Q: What does r2SCAN give for ZnSc2SnO6 (R3)?
A: The volume is 11.7 Å³/atom.

Q: What does MACE-MPA-0 (machine-learned potential) give for ScHfIrCo (F-43m) (+1% biaxial strain in the (110) plane)?
A: The volume is 16.7 Å³/atom.

Q: What does r2SCAN give for Pt5Pd (P4/mmm)?
A: The volume is 15.2 Å³/atom.

Task: estimate the Stillinger-Weber (force field) result for ordered ZnS0.5Te0.5 (R3m).
Answer: volume 24.1 Å³/atom

Task: estimate the PBEsol result for Co7In (Fm-3m) (at 5 GPa).
Answer: volume 11.2 Å³/atom

Q: What does PBEsol give for TiPd2 (I4/mmm) (at 5 GPa)?
A: The volume is 14.6 Å³/atom.

Task: estimate the rVV10 result for C24H16S2 (P21/c) (at 1.5 GPa).
Answer: volume 8.9 Å³/atom
As measured, C24H16S2 (P21/c) at ambient pressure has a volume of 10.14 Å³/atom (293 K, diffraction).

Task: estimate the PET-MAD-S 1.6 (machine-learned potential) result for HfTiSi (P4/nmm).
Answer: volume 17.2 Å³/atom

Q: What does HSE06 give for cubic NaTaO3?
A: The volume is 12.2 Å³/atom.
Measurements on NaTaO3 (Pm-3m) find a volume of 12.15 Å³/atom (diffraction).

Task: estimate the PBEsol result for YPtSiGe (Amm2).
Answer: volume 18.5 Å³/atom

Q: What does MACE-MPA-0 (machine-learned potential) give for ordered Pb2SnSe2.5Te0.5 (P3m1) (at 2 GPa)?
A: The volume is 28.9 Å³/atom.

Q: What does PBEsol give for Pb6S2SeTe3 (Pmmm) (-1.5% biaxial strain in the (001) plane)?
A: The volume is 29.6 Å³/atom.

Q: What does HISS give for SrPd5 (F-43m)?
A: The volume is 18.1 Å³/atom.
As measured, SrPd5 (P6/mmm) has a volume of 18.66 Å³/atom (diffraction).

Q: What does r2SCAN+D3(BJ) give for PbLi4P2 (Cmmm)?
A: The volume is 17.4 Å³/atom.

Task: estimate the HSE06 result for RuRh3Al4 (P4/mmm).
Answer: volume 13.0 Å³/atom

Task: estimate the rev-vdW-DF2 result for Bi3InSe6 (R-3m) (R-3m order with 0% unlike pairs).
Answer: volume 28.1 Å³/atom

Task: estimate the PET-OMAD-S+D3(BJ) (machine-learned potential) result for C6H5NO3 (P21/m).
Answer: volume 9.6 Å³/atom
In the lab, it shows a volume of 9.91 Å³/atom (125 K, diffraction).

Task: estimate the r2SCAN+rVV10 result for BaCuO2 (Cmmm) (+1.6% uniaxial strain along [010]).
Answer: volume 15.2 Å³/atom

Q: What does PBEsol give for MgY2Se4 (I-4)?
A: The volume is 32.0 Å³/atom.

Q: What does r2SCAN give for Zn3N2 (R-3c)?
A: The volume is 11.3 Å³/atom.

Task: estimate the EAM (force field) result for Ni7Ag (Fm-3m).
Answer: volume 11.8 Å³/atom

Q: What does N12 give for Ta7Zn6 (R-3m)?
A: The volume is 15.6 Å³/atom.

Q: What does r2SCAN give for KCuS (Cmcm)?
A: The volume is 21.5 Å³/atom.

Task: estimate the PBEsol result for Cd2Y3 (P4/mmm) (at 6 GPa).
Answer: volume 24.1 Å³/atom

Task: estimate the PBEsol result for ordered Hf0.5Ti0.5MoSi2 (Pmm2).
Answer: volume 15.1 Å³/atom

Q: What does PBEsol give for MgCoGaO4 (Imma)?
A: The volume is 9.6 Å³/atom.

Q: What does PBEsol give for ordered MgSn0.5Si0.5N2 (I-42m) (+0.5% uniaxial strain along [001])?
A: The volume is 12.1 Å³/atom.

Q: What does PBEsol give for Au6CuAl2 (C2/m) (+1.2% biaxial strain in the (001) plane)?
A: The volume is 16.1 Å³/atom.

Task: estimate the OFR2 result for TiNi4Au (F-43m) (at 5 GPa).
Answer: volume 11.8 Å³/atom

Q: What does r2SCAN+D4 give for AuSb2 (Fm-3m)?
A: The volume is 26.3 Å³/atom.
As measured, it has a volume of 24.57 Å³/atom (diffraction).

Q: What does SevenNet-l3i5 (machine-learned potential) give for CoNiV2As4 (P-3m1)?
A: The volume is 15.0 Å³/atom.

Task: estimate the PBEsol result for CrWB4 (P6/mmm).
Answer: volume 8.1 Å³/atom